BaRu2P2 [I4/mmm], (001) surface by r²SCAN → γ_surf 0.78 J/m^2
HfSnO₄ [Cmmm], point defect V_{O} by the study of a defect (r²SCAN, against HSE06's band edges) → O vacancy formation energy under O-poor conditions with the Fermi level at mid-gap 1.19 eV
SiP (silicon monophosphide) [R3m] by r²SCAN → cell volume per atom 21.4 A^3/atom; vs observed: SiP (Cmc21): volume 20.64 Å³/atom (293 K, diffraction)
Mn2Sc3AlO8 [P21/m] by r²SCAN+U → computed smallest direct band-gap energy E_g,dir 3.61 eV
Bi₂PtO₄ [Cmce] by r²SCAN+D4 → shear modulus 22 GPa, Young's modulus E 56 GPa
GaAl₃Te₆(100) surface [P1] by r²SCAN+rVV10 (remark: may be polar) → γ_surf 0.55 J/m^2
TiRuO₄(130) surface [Cmmm] by r²SCAN → γ_surf 1.19 J/m^2
GaGe₂Si₁₅Te₂ [C2/m] by r²SCAN+D4 → volumetric mass density 3.35 g/cm^3, energy relative to the most stable decomposition products 27 meV atom⁻¹
Tl₂Ge₂O₅(001) surface [C2] by r²SCAN → γ_surf 0.12 J/m^2
InHf2S4 [Cmcm] by r²SCAN → bulk modulus B 70 GPa
Nb₄AlC₂ [P6₃/mmc] by r²SCAN → cell volume per atom 14.4 A^3/atom
TiCo₂Cu [Fm3̄m] by r²SCAN → volumetric mass density 7.85 g/cm^3, cohesive energy (E_coh) 4.58 eV/atom, DOS(E_F) 0.566 per eV per atom